Simulation summary

We ran DFT (PBEsol) on hexagonal rhenium trioxide in P6322, hexagonal (under biaxial strain of +1.5% in the (0001) plane) (remark: without LO-TO splitting) and found that its highest-frequency Γ mode without LO–TO splitting is 898 cm-1.

We ran MACE-MPA-0+D3(BJ) (machine-learned potential) on orthorhombic ordered Ga0.2Al0.8P in Imm2, orthorhombic (remark: without LO-TO splitting) and found that its highest-frequency Γ mode without LO–TO splitting is 455 cm-1.

When CdZnSSe in Pmm2 is calculated with PET-MAD-S 1.6 (machine-learned potential) (remark: without LO-TO splitting), the highest-frequency Γ mode without LO–TO splitting is 274 cm-1.

When tetragonal lutetium tantalate in P-4m2, tetragonal is calculated with DFT (PBEsol) (remark: without LO-TO splitting), the highest-frequency Γ mode without LO–TO splitting is 672 cm-1.

When orthorhombic CuNi4Y in Cmmm, orthorhombic is calculated with DFT (PBE) (remark: without LO-TO splitting), the highest-frequency Γ mode without LO–TO splitting is 326 cm-1.

When orthorhombic H2LiN in Pccn, orthorhombic is calculated with PBE+D3(BJ) (remark: without LO-TO splitting), the highest-frequency Γ mode without LO–TO splitting is 3358 cm-1. As measured, H2LiN (tetragonal lithium amide, I-4) has a highest zone-centre phonon of 3324 cm⁻¹ (powder, Raman microscopy).

When rhombohedral copper antimony diselenide in R3m, rhombohedral is calculated with MACE-MPA-0 (machine-learned potential) (remark: without LO-TO splitting), the highest-frequency Γ mode without LO–TO splitting is 178 cm-1. Experiment gives CuSbSe2 (Pnma) a highest zone-centre phonon of 223.1 cm⁻¹ (film, far-infrared FTIR).

We ran PET-OMat-S (machine-learned potential) on LuPtCd2 in P4/mmm (remark: without LO-TO splitting) and found that its highest-frequency Γ mode without LO–TO splitting is 150 cm-1.

When tetragonal AgAl2Ti in P4/mmm, tetragonal is calculated with SevenNet-0 (machine-learned potential) (remark: without LO-TO splitting), the highest-frequency Γ mode without LO–TO splitting is 278 cm-1.

When Au2GeS3 in Fdd2 is calculated with PET-OMat-S (machine-learned potential) (remark: without LO-TO splitting), the highest-frequency Γ mode without LO–TO splitting is 355 cm-1.

When Cr4ZrVC4 in C2/m is calculated with PET-OMat-S (machine-learned potential) (remark: without LO-TO splitting), the highest-frequency Γ mode without LO–TO splitting is 698 cm-1.

We ran rVV10 on trigonal GaIn3SSe3 in P3m1, trigonal (4 GPa) (remark: without LO-TO splitting) and found that its highest-frequency Γ mode without LO–TO splitting is 280 cm-1.

We ran PET-OMat-S (machine-learned potential) on cubic BaHg in Pm-3m, cubic (biaxially strained by +2% in the (001) plane, cell otherwise fixed) (remark: without LO-TO splitting) and found that its highest-frequency Γ mode without LO–TO splitting is 57 cm-1.

When orthorhombic ordered Sn0.375Ge0.375Si0.25 in Pmm2, orthorhombic is calculated with GFN1-xTB (tight binding) (remark: without LO-TO splitting), the highest-frequency Γ mode without LO–TO splitting is 363 cm-1.

We ran PET-OMat-S (machine-learned potential) on zinc-blende GaSb in F-43m (remark: without LO-TO splitting) and found that its highest-frequency Γ mode without LO–TO splitting is 212 cm-1. As measured, it has a highest zone-centre phonon of 226 cm⁻¹ (by Raman scattering, on a bulk sample).

We ran PET-MAD-S 1.6 (machine-learned potential) on zinc-blende ZnTe (remark: without LO-TO splitting) and found that its highest-frequency Γ mode without LO–TO splitting is 179 cm-1. Experimentally, it has a highest zone-centre phonon of 177 cm⁻¹ (zinc blende, single crystal, 300 K, off-resonance Raman).